Simulation summary

BaCoSO (space group Cmcm) (+1.5% uniaxial strain along [010]) was studied in WC, where its density of states within about 0.2 eV of the Fermi energy equals 0.626 states/eV per atom, its spin polarization around the Fermi energy equals -56.07 % and its largest local spin magnetic moment μ_spin equals 2.280 Bohr magnetons. Measurements on unstrained BaCoSO (orthorhombic, BaZnSO type, Cmcm) find an ordered moment of 2.75 μB (for Co, neutron powder diffraction).

Within PBE+D3, In2GaAlO6 (space group P-6m2) (+0.8% uniaxial strain along [0001]) is found to have a computed smallest valence-to-conduction band gap at the same k-point of 2.164 eV.

MgGeN2 (space group P3m1) was studied in PBE, where its computed electronic band gap equals 0.00 eV. As measured, MgGeN2 (Pna21) has a band gap of 4.28 eV (film, optical transmittance).

Within PBE, cubic GaN (under 4.5 GPa) is found to have a computed electronic band gap of 1.70 eV. In the lab, GaN (cubic, F-43m) at ambient pressure shows a band gap of 3.23 eV (300 K).

CO2 (space group R32) was studied in PET-OMAD-S (machine-learned potential), where its mean atomic volume equals 9.2 Å³ per atom. In experiments on CO2 (Pa-3), the volume is 14.82 Å³/atom (150 K, diffraction).

In2GaSeS3 (space group P3m1) (+4.5% uniaxial strain along [11-20], other dimensions held) was studied in LDA, where its density of states within about 0.2 eV of the Fermi energy equals 0.401 states/eV per atom.

BaMgTi2O6 (space group Pmm2) was studied in MACE-MPA-0+D3(BJ) (machine-learned potential) (remark: without LO-TO splitting), where its maximum zone-center phonon frequency (no LO-TO splitting) equals 742 cm-1.

Na2InGa (space group F-43m) was studied in SevenNet-l3i5 (machine-learned potential), where its mean atomic volume equals 23.8 Å³ per atom.

Within PBEsol, Ru4Ge3Si (space group R3) is found to have a mean atomic volume of 13.8 Å³ per atom.

KCaBr2I (space group Pmma) was studied in AM05, where its ΔHf equals -2.04 eV per atom.

SnMoS4 (space group P-6m2) was studied in PBE+D3(BJ) (remark: doubtful: the cell is unstable against strain in DFT), where its c11 equals 184.4 GPa, its c12 equals 57.77 GPa, its c13 equals 9.13 GPa, its c33 equals 49.85 GPa and its c44 equals -13.08 GPa.

Pb3HfSn2O9 (space group P4/mmm) (at 5 GPa) was studied in PBE, where its mean atomic volume equals 13.7 Å³ per atom.

Within r2SCAN, LiTaN2 (space group R-3m) is found to have an electron band mass of 0.68 mₑ.

Within PBEsol, Cu2InGaO4 (space group P-3m1) is found to have a K0 of 146 GPa.

Au2Ni3Sb2 (space group Cm) was studied in LDA, where its ΔHf equals -0.01 eV per atom.

A sheet of Ge2NBr was studied in GLLB-SC, where its computed smallest valence-to-conduction band gap at the same k-point equals 1.781 eV.

IrCo3 (space group P-6m2) was studied in WC, where its net spin moment equals 1.33 Bohr magnetons per atom.

h-ScN (space group P6_3/mmc) was studied in PBEsol, where its mean atomic volume equals 13.2 Å³ per atom. When ScN (Fm-3m) is measured, the volume is 11.39 Å³/atom (diffraction).

K2CuBiF6 (space group P4/mmm) was studied in PET-MAD-S 1.6 (machine-learned potential) (remark: without LO-TO splitting), where its maximum zone-center phonon frequency (no LO-TO splitting) equals 367 cm-1.

SnGe2Te3 (space group P-3m1) was studied in PBEsol, where its mean atomic volume equals 27.3 Å³ per atom.

Within AM05, rokühnite (H4FeO2Cl2) is found to have a computed electronic band gap of 0.00 eV.

Ga2PAs (space group Cm) was studied in GLLB-SC, where its directional harmonic mean hole mass ⟨1/mh*⟩⁻¹ equals 0.180 mₑ.

Within PET-OMat-S (machine-learned potential), Ba2AgAuP2 (space group P-6m2) is found to have a G_VRH of 31.16 GPa, a Hill Young's modulus EH of 78.74 GPa, a c11 of 112.9 GPa, a c12 of 39.69 GPa, a c13 of 31.68 GPa and a c33 of 77.84 GPa.

CaMn2S3 (space group P-3m1) was studied in LDA, where its net spin moment equals 1.51 Bohr magnetons per atom.